RhIrNi2Al4 (Pmm2) by MS-B86bl -> volume per atom 12.7 Å^3/atom
rubidium iodate (RbIO3) (Pmn2_1) by mBEEF -> volume per atom 19.7 Å^3/atom [measured: RbIO3 (Pm-3m): volume 18.47 Å³/atom (diffraction)]
Ag2CdSnS4 (Pm), uniaxial strain ∥ [100]: +1.5% by r2SCAN+rVV10 -> volume per atom 24.4 Å^3/atom
CsAlSe3 (Cc), +1.6% biaxial strain parallel to (001) by r2SCAN (remark: doubtful: two programs disagree under PBEsol) -> volume per atom 34.7 Å^3/atom
elemental silver (Ag), +1.5% biaxial strain parallel to (111) by PBEsol -> volume per atom 16.9 Å^3/atom [measured: unstrained Ag (Fm-3m): volume 17.06 Å³/atom (diffraction)]
Ni2GeS4 (I-42m) by r2SCAN -> volume per atom 18.6 Å^3/atom
In2Al2SbAs3 (Cm) by HSE06 -> volume per atom 27.0 Å^3/atom
ζ′-Au5Sn, uniaxial strain ∥ [0001]: -0.75% by PBEsol -> volume per atom 17.8 Å^3/atom [measured: unstrained Au5Sn (R32): volume 17.88 Å³/atom (diffraction)]
InAsO2 (R-3m) by PBEsol -> volume per atom 14.5 Å^3/atom
LaTi2Rh2 (Fmmm) by PET-MAD-S 1.6 (machine-learned potential) -> volume per atom 20.0 Å^3/atom
Zr4CN3 (Cmmm) by r2SCAN -> volume per atom 12.3 Å^3/atom
indium monoselenide (InSe) (C2/m) by vdW-DF2 -> volume per atom 33.6 Å^3/atom
Rb2NaAgTiTe4 (C222) by PBEsol -> volume per atom 36.0 Å^3/atom
NaAlSnTe2Se2 (C2) by LDA -> volume per atom 30.7 Å^3/atom
Ca4Ag3AuAs4 (Imm2) by PBEsol -> volume per atom 21.7 Å^3/atom
CdP2 (Pna21), -1% uniaxial strain along [010] by PBEsol+D3(BJ) -> volume per atom 22.1 Å^3/atom [measured: unstrained CdP2 (Pna21): volume 23.07 Å³/atom (diffraction)]